Simulation summary

- Sc3Ru2Au [Cmmm]: PET-OMat-S (machine-learned potential) shear modulus (Hill average) 50.61 GPa, Young's modulus (Hill average) 134.2 GPa, Poisson's ratio (Hill average) 0.325, longitudinal speed of sound in a polycrystal 4.806 km/s, transverse speed of sound in a polycrystal 2.445 km/s, elastic Debye temperature 314.5 K
- MoWTi2Si4 [Pmm2, orthorhombic]: SevenNet-l3i5 (machine-learned potential) shear modulus (Hill average) 59.49 GPa, Young's modulus (Hill average) 159.6 GPa, Poisson's ratio (Hill average) 0.341, longitudinal speed of sound in a polycrystal 6.033 km/s, transverse speed of sound in a polycrystal 2.961 km/s, elastic Debye temperature 402.1 K
- SnB2TiSe6 [R-3, rhombohedral]: DFT-PBEsol shear modulus (Hill average) 22.06 GPa, Young's modulus (Hill average) 57.59 GPa, elastic constant C11 106.3 GPa, elastic constant C12 42.85 GPa, elastic constant C13 36.13 GPa
- Sr2InTaO6 [C2/m, monoclinic]: DFT-PBEsol shear modulus (Hill average) 68.36 GPa, Young's modulus (Hill average) 179.2 GPa, Poisson's ratio (Hill average) 0.310, longitudinal speed of sound in a polycrystal 5.944 km/s, transverse speed of sound in a polycrystal 3.117 km/s
- Mg4SnSiO8 [I-4, tetragonal]: rigid-ion Morse (force field) shear modulus (Hill average) 25.66 GPa, Young's modulus (Hill average) 70.85 GPa, elastic constant C11 109.8 GPa, elastic constant C12 80.31 GPa, elastic constant C13 103.5 GPa, elastic constant C33 146.2 GPa
- RaBi2O6 [P-31m]: PET-MAD-S 1.6 (machine-learned potential) shear modulus (Hill average) 37.72 GPa, Young's modulus (Hill average) 95.66 GPa, elastic constant C11 157.1 GPa, elastic constant C12 74.43 GPa, elastic constant C13 35.65 GPa, elastic constant C33 74.58 GPa
- Ta2ZnGa3 [R-3m, rhombohedral]: PET-MAD-S 1.6 (machine-learned potential) shear modulus (Hill average) 95.91 GPa, Young's modulus (Hill average) 240.8 GPa, elastic constant C11 283.3 GPa, elastic constant C12 94.23 GPa, elastic constant C13 97.19 GPa, elastic constant C33 338.0 GPa
- AlNbO4 [Pnc2, orthorhombic]: DFT-PBEsol shear modulus (Hill average) 80.35 GPa, Young's modulus (Hill average) 212.6 GPa, Poisson's ratio (Hill average) 0.323, longitudinal speed of sound in a polycrystal 7.793 km/s, transverse speed of sound in a polycrystal 3.986 km/s
- H2AlBr5 [P1, triclinic]: rVV10 shear modulus (Hill average) 5.61 GPa, Young's modulus (Hill average) 13.98 GPa, Poisson's ratio (Hill average) 0.245
- Cu2Si [Fm-3m, cubic]: PET-OMat-S (machine-learned potential) shear modulus (Hill average) 40.16 GPa, Young's modulus (Hill average) 107.9 GPa, elastic constant C11 158.2 GPa, elastic constant C12 93.22 GPa, elastic constant C44 46.25 GPa, Poisson's ratio (Hill average) 0.344
- Lu2TiO5 [C2/c]: SevenNet-l3i5 (machine-learned potential) shear modulus (Hill average) 64.16 GPa, Young's modulus (Hill average) 168.9 GPa, Poisson's ratio (Hill average) 0.317, longitudinal speed of sound in a polycrystal 5.541 km/s, transverse speed of sound in a polycrystal 2.871 km/s, elastic Debye temperature 409.6 K
- CaCdSe2 [R-3m, rhombohedral]: PET-OMat-S+D3(BJ) (machine-learned potential) shear modulus (Hill average) 27.23 GPa, Young's modulus (Hill average) 70.53 GPa, elastic constant C11 96.76 GPa, elastic constant C12 38.44 GPa, elastic constant C13 40.34 GPa, elastic constant C33 85.37 GPa
- Mo3GaC2 [P63/mmc]: PET-OMAD-S (machine-learned potential) shear modulus (Hill average) 89.52 GPa, Young's modulus (Hill average) 235.5 GPa, elastic constant C11 309.3 GPa, elastic constant C12 146.6 GPa, elastic constant C13 179.7 GPa, elastic constant C33 282.7 GPa
- Lu2C3N6 [C2/m, monoclinic]: PET-MAD-S 1.6 (machine-learned potential) shear modulus (Hill average) 47.14 GPa, Young's modulus (Hill average) 123.3 GPa, Poisson's ratio (Hill average) 0.307, longitudinal speed of sound in a polycrystal 5.386 km/s, transverse speed of sound in a polycrystal 2.840 km/s, elastic Debye temperature 411.3 K
- α-SnS, at a pressure of 1.5 GPa: PET-OMAD-S (machine-learned potential) shear modulus (Hill average) 28.67 GPa, Young's modulus (Hill average) 72.34 GPa, Poisson's ratio (Hill average) 0.261, longitudinal speed of sound in a polycrystal 3.987 km/s, transverse speed of sound in a polycrystal 2.266 km/s, elastic Debye temperature 266.0 K [experiment: SnS (Pnma) at ambient pressure: shear modulus 23.11 GPa (polycrystal, 97% dense, ultrasonic speeds), Young's modulus 39.6 GPa (ultrasonic pulse echo), Poisson's ratio 0.37 (ultrasonic pulse echo), longitudinal speed of sound 3715 m/s, or 3.715 km/s (ultrasonic pulse echo), transverse speed of sound 1701 m/s (ultrasonic pulse echo); SnS (orthorhombic layer, Pnma) at ambient pressure: Debye temperature 300 K (calorimetric, three-dimensional Debye fit over narrow temperature range)]
- BaCa3SbTe2Cl [Immm]: PET-MAD-S 1.6 (machine-learned potential) shear modulus (Hill average) 20.04 GPa, Young's modulus (Hill average) 49.83 GPa, highest zone-centre vibration of the computed cell 180.6 cm⁻¹, Poisson's ratio (Hill average) 0.243, longitudinal speed of sound in a polycrystal 3.836 km/s, transverse speed of sound in a polycrystal 2.234 km/s